Simulation summary

crystal & space group & system & measured & method & remark & theoretical smallest valence-to-conduction band gap at the same k-point [eV] \\
\hline
SrBaHf2O6 & P4/mmm & on the lattice of SrPbHf2O6 & - & HSE06@PBE & - & 5.725 \\
InAl2P3 & P3m1 & at 8 GPa & - & GW (G0W0 from LDA) & - & 2.796 \\
Ga3AlO6 & Cm & +1.5% shear strain between [100] and [010] & Al0.5Ga1.5O3 (alloy, monoclinic beta, C2/m): band gap 5.15 eV (film, XPS energy loss onset) & PBEsol & - & 2.677 \\
BiScO3 & R3c & -0.5% biaxial strain in the (0001) plane & - & PBE & - & 3.031 \\
Si$_{15}$C & Amm2 & - & - & PBE & doubtful: the gap is so narrow that the bands may be crossed or inverted & 0.234 \\
anatase (titanium(IV) oxide) & - & - & smallest direct gap 3.98 eV (anatase, experiment quoted from earlier work) & HSE03 & - & 3.724 \\
HfSe$_{2}$ (hafnium(IV) selenide) & - & two-dimensional crystal, in-plane uniaxial ε = +0.8%, ⊥ shortest lattice translation & - & HSE06@PBE & - & 2.303 \\
demicheleite-(Br) (bismuth thiobromide) & - & - & BiSBr (Pnma): smallest direct gap 2.25 eV (nanostructure, optical absorption) & HSE06@PBE & - & 2.756 \\